{"compound": "LiCoAs", "space_group": "P4/nmm", "system": "(100) surface, 3.8 Å film", "method": "PBE", "mean distance to the nearest neighbour [Å]": 2.364, "distance between the film's outermost nuclei [Å]": 2.170, "shortest distance between two atoms [Å]": 2.278}
{"compound": "Si3Ge2Sn", "space_group": "P3m1", "system": "(11-20) surface, 8.1 Å film, hydrogen-capped", "method": "r2SCAN", "ionization potential [eV]": 4.73}
{"compound": "NaCl-type SnSe", "method": "PBEsol", "volume [Å³ per atom]": 26.2, "experiment": "volume 27.27 Å³/atom (diffraction)"}
{"compound": "Ti4C3N", "space_group": "Pm-3m, no. 221", "system": "substitutional Cl impurity at the C site (ClC), substituted fraction x = 1/12", "method": "vdW-DF", "density of states within about 0.4 eV of the Fermi level [states/eV per atom]": 0.280}
{"compound": "(010) Nb2O5 surface", "space_group": "Pmmn, no. 59", "system": "slab thickness = 12.9 Å", "method": "HSE06@PBE", "calculated smallest direct gap [eV]": 4.221, "experiment": "bulk Nb2O5 (orthorhombic, Pbam): band gap 3.5 eV"}
{"compound": "(110) Co2Cu surface", "space_group": "I4/mmm, no. 139", "system": "slab thickness = 7.2 Å", "method": "PBE", "density of states within about 0.2 eV of the Fermi level [states/eV per atom]": 0.981, "spin polarisation near the Fermi level [%]": -63.40, "largest spin moment on one atom [μB]": 1.816}
{"compound": "MgTa2O6", "space_group": "Pmn21", "method": "HSE06@PBE", "calculated widest gap near the Fermi level [eV]": 5.055, "calculated gap between filled and empty levels [eV]": 5.055, "experiment": "MgTa2O6 (P42/mnm): band gap 4.28 eV (absorption edge in optical transmission)"}
{"compound": "In2GaAl4PAs6", "space_group": "Cm, no. 8", "method": "PBE", "energy of formation [eV per atom]": -0.40}
{"compound": "HfZrSi4", "space_group": "Amm2, no. 38", "method": "PET-OMAD-S (machine-learned potential)", "volume [Å³ per atom]": 16.1}
{"compound": "Al4Se3S", "space_group": "P3m1, no. 156", "system": "substitutional Zn impurity at the Al site (ZnAl) (site 4 of 4), substituted fraction x = 1/16", "method": "r2SCAN+D3(BJ)", "substitution energy [eV]": 1.21}
{"compound": "ZrSnTe", "space_group": "P4/nmm", "system": "(100) surface, 8.2 Å film", "method": "PBEsol", "work function [eV]": 4.39}
{"compound": "NiAs-type VP", "space_group": "P63/mmc", "system": "(11-20) surface, 11.0 Å film", "method": "r2SCAN", "remark": "doubtful: it includes the strain energy of another functional's geometry", "surface energy [J/m²]": 2.02}
{"compound": "TaNbMo2Se8", "space_group": "Pmm2, no. 25", "method": "PBE", "remark": "doubtful: it includes the strain energy of another functional's geometry", "energy of formation [eV per atom]": -0.74}
{"compound": "Ga3Al2As4Sb", "space_group": "Imm2", "method": "PBE", "lattice constant a [Å]": 4.131, "lattice constant b [Å]": 4.134, "lattice constant c [Å]": 29.10, "density [g/cm³]": 4.574, "mean distance to the nearest neighbour [Å]": 2.513, "shortest distance between two atoms [Å]": 2.493}
{"compound": "SrAl4", "space_group": "I4/mmm", "system": "(100) surface, 8.8 Å film", "method": "PET-MAD-S 1.6 (machine-learned potential)", "surface energy [J/m²]": 0.90}
{"compound": "MoCoGe", "space_group": "P31m, no. 157", "method": "PBE", "density of states within about 0.4 eV of the Fermi level [states/eV per atom]": 1.005, "spin polarisation near the Fermi level [%]": -16.03, "largest spin moment on one atom [μB]": 0.843}
{"compound": "SnS", "space_group": "Pnma", "system": "(010) surface, 6.0 Å film", "method": "MACE-MPA-0 (machine-learned potential)", "surface energy [J/m²]": 0.41}
{"compound": "Fe3Ge", "space_group": "Pm-3m", "system": "(111) surface, 10.5 Å film", "method": "PBEsol", "net moment [μB per atom]": 1.67}
{"compound": "(11-20) Pb3SSeTe surface", "space_group": "P3m1, no. 156", "system": "slab thickness = 10.9 Å", "method": "PBEsol", "calculated band gap [eV]": 0.59}
{"compound": "C15 ZrMo2", "system": "substitutional W impurity at the Mo site (WMo), substituted fraction x = 1/16", "method": "PBEsol", "lattice constant a [Å]": 7.528, "mean distance from the doped site to its 6 nearest neighbours [Å]": 2.669, "change in volume per atom [%]": 0.136}
{"compound": "SnBiSbTe4", "space_group": "R-3m, no. 166", "system": "two-dimensional (2D) nanosheet, 1-layer", "method": "LDA", "remark": "doubtful: it includes the strain energy of another functional's geometry", "energy of formation [eV per atom]": -0.16}
{"compound": "(100) SnPb2Se2Te surface", "space_group": "Immm, no. 71", "system": "slab thickness = 6.5 Å", "method": "PET-OMat-S (machine-learned potential)", "surface energy [J/m²]": 0.43}
{"compound": "Sn2CGe", "space_group": "R3m, no. 160", "method": "r2SCAN", "density of states within about 0.4 eV of the Fermi level [states/eV per atom]": 0.175}
{"compound": "CrZrN2", "space_group": "P4/mmm", "system": "(110) surface, 8.8 Å film", "method": "PW91", "density of states within about 0.2 eV of the Fermi level [states/eV per atom]": 0.329, "spin polarisation near the Fermi level [%]": 31.12, "largest spin moment on one atom [μB]": 2.634}